First-principles data

| Crystal | Symmetry | System | Theory | Remark | Result | observed |
|---|---|---|---|---|---|---|
| FeCu2 | P21/m | - | PET-OMat-S (machine-learned potential) | not the ground state | enthalpy of formation 0.12 eV atom⁻¹ | - |
| Ga4AlP5 | I-4m2 | - | HLE16 | doubtful | electron effective mass 0.19 m_0 | - |
| gallium arsenide | No. 194 | - | GGA-PBEsol | - | atomic volume 19.0 A^3/atom | GaAs (F-43m): volume 22.59 Å³/atom (diffraction) |
| Co₉AgCu₂ | No. 2 | P-1 configuration, 67% heteroatomic pairs | GGA-PBEsol | - | density 9.530 g/cc; mean nearest-neighbour (NN) spacing 2.434 Å; cell parameter a 4.336 Å; b-axis lattice constant 6.643 Å; c 9.684 Å | - |
| HgCd₃Se₂Te₂ | No. 160 | - | MACE-MPA-0 (machine-learned potential) | - | B_0 36 GPa | - |
| V6Cr2Mo3In | Immm | at 3 GPa | HSE | - | DOS within ~0.4 eV of E_F 0.543 states/eV per atom | - |
| InGa₆P₇ | No. 160 | - | GGA-PBEsol | - | enthalpy of formation -0.36 eV atom⁻¹ | - |
| In₆GaN₇ | No. 146 | - | SevenNet-l3i5+D3(BJ) (machine-learned potential) | - | atomic volume 15.1 A^3/atom | - |
| Ti₃Se₅Te | No. 146 | constrained to the Hf₃Se₅Te lattice | HSE06+D3(BJ) | - | theoretical band gap 0.56 eV | - |
| IrGa₂O₆ | No. 58 | - | MACE-MPA-0 (machine-learned potential) | - | polycrystalline shear modulus in the Voigt-Reuss-Hill approximation 45.12 GPa; Hill-averaged Young's modulus 117.1 GPa; isotropic Poisson ratio (VRH) 0.298; isotropic aggregate V_P 4.709 km/s; isotropic aggregate V_S 2.527 km/s; θ_D from the mean sound velocity 375.9 K | - |
| CoPtF₆ | No. 163 | - | GGA-PBEsol | - | lowest ω_opt(Γ) (< 0 if imaginary) 84.79 cm⁻¹ | - |
| LaCoGe₃ | No. 107 | biaxial ε_∥ = -1%, (001) plane | r²SCAN | - | theoretical band gap 0.00 eV | unstrained LaCoGe3 (I4mm): band gap 0 eV (a metal, no gap) |